{"formula": "In4BAs2PSb2", "sg": "Cm", "xc": "optB88-vdW", "remark": "doubtful: it includes the strain energy of another functional's geometry", "formation energy referenced to the Cm phases of In4BAs3Sb2 and In4BP3Sb2 [meV per atom]": 5.702}
{"formula": "CaLaAuCu", "sg": "F-43m", "xc": "r2SCAN meta-GGA", "density ρ [g cm⁻³]": 7.527, "average nearest-neighbor distance [Å]": 3.158, "lattice parameter along the a axis [Å]": 7.293, "⟨dNN⟩ (Cu site, 8-fold coordination) [Å]": 3.158}
{"formula": "SnHgS2", "sg": "R-3m", "xc": "N12", "atomic volume [A^3/atom]": 27}
{"formula": "GeSi3C4", "sg": "P-4m2", "case": "+3% uniaxial strain along [001]", "xc": "HISS", "computed band gap [eV]": 2.5}
{"formula": "Pb2Zn2SSe3", "sg": "Pm", "xc": "MACE-MPA-0 (machine-learned potential)", "formation energy per atom [eV/atom]": -0.5}
{"formula": "BaSiN2", "sg": "I-42d", "case": "biaxially strained by +0.8% in the (110) plane", "xc": "r2SCAN meta-GGA", "lattice strain Δd/d0 of the (110) planes [%]": -0.953}
{"formula": "LaPtGe2Sn", "sg": "I4mm", "xc": "rev-vdW-DF2", "remark": "without LO-TO splitting", "highest phonon wavenumber at q = 0 (without LO–TO splitting) [1/cm]": 217}
{"formula": "Sc4O2SbTe", "sg": "P-6m2", "xc": "r2SCAN meta-GGA", "remark": "doubtful", "c-axis ρe-ph at room temperature [μΩ-cm]": 309.3, "total EPC strength λ": 0.530}
{"formula": "InAl4P4N", "sg": "R3m", "xc": "HISS", "computed band gap [eV]": 0.9}
{"formula": "Hf2ZrS4Se2", "sg": "P3m1", "xc": "MACE-MPA-0+D3(BJ) (machine-learned potential)", "formation energy per atom [eV/atom]": -1.6}
{"formula": "MgHg4STe4", "sg": "Imm2", "xc": "N12", "Hill shear modulus [GPa]": 14.39, "aggregate Young's modulus Y (VRH) [GPa]": 38.51, "isotropic Poisson ratio (VRH)": 0.338, "vL (polycrystal) [km s⁻¹]": 2.899, "shear sound speed (polycrystalline) [km s⁻¹]": 1.435, "θD^el [K]": 150.2}
{"formula": "RbBiS2", "sg": "R3m", "xc": "SCAN", "computed band gap [eV]": 1.5, "measured": "RbBiS2 (R-3m): band gap = 1.36 eV (300 K, thermal gap)"}
{"formula": "Ta2NbGeSi5", "sg": "C2", "xc": "rVV10", "near-Fermi-level density of states (DOS, window half-width ≈ 0.2 eV) [states/eV per atom]": 0.365}
{"formula": "CsRb2At3", "sg": "P-3m1", "xc": "HSE06 hybrid DFT", "computed band gap [eV]": 3.9}
{"formula": "SrPb5Te6", "sg": "C2/m", "case": "on the lattice of SrSn5Te6", "xc": "DFT (PBEsol)", "lowest zone-center optical phonon frequency (negative if imaginary) [1/cm]": 33.66}
{"formula": "Pd4Ni", "sg": "Fmmm", "xc": "r2SCAN meta-GGA", "atomic volume [A^3/atom]": 14}
{"formula": "RbO2Cl", "sg": "Cmcm", "xc": "r2SCAN+D4", "lowest zone-center optical phonon frequency (negative if imaginary) [1/cm]": 27.09, "relative permittivity εr (electronic contribution, averaged over directions)": 2.486, "long-wavelength index of refraction (isotropic average)": 1.577}
{"formula": "ScHfN", "sg": "P3m1", "xc": "DFT (PBEsol)", "product of resistivity and electron mean free path, averaged over directions [10⁻¹⁶ Ω m²]": 16.25, "product of resistivity and electron mean free path in the ab plane [10⁻¹⁶ Ω m²]": 14.48, "ρ × λ parallel to the c axis [10⁻¹⁶ Ω m²]": 21.54, "isotropic Poisson ratio (VRH)": 0.362}
{"formula": "CaAl2O4", "sg": "P21/m", "xc": "HSE06 hybrid DFT", "computed direct band gap [eV]": 6.913}
{"formula": "WSe3", "sg": "Im-3", "xc": "GAM", "atomic volume [A^3/atom]": 24}
{"formula": "B2 nickel monoaluminide", "xc": "r2SCAN meta-GGA", "near-Fermi-level density of states (DOS, window half-width ≈ 0.4 eV) [states/eV per atom]": 0.430}
{"formula": "V3Cu2", "sg": "I4/mmm", "case": "at a pressure of 4 GPa", "xc": "r2SCAN meta-GGA", "lowest zone-center optical phonon frequency (negative if imaginary) [1/cm]": 153.0}
{"formula": "Y5InN6", "sg": "P2/m", "case": "+2.4% biaxial (010) strain at constant perpendicular cell length", "xc": "HSE06 hybrid DFT", "remark": "without LO-TO splitting", "highest phonon wavenumber at q = 0 (without LO–TO splitting) [1/cm]": 561}
{"formula": "Zr2N2O", "sg": "I4/mmm", "xc": "DFT (PBEsol)", "optical anisotropy Δn (ne − no)": -0.450}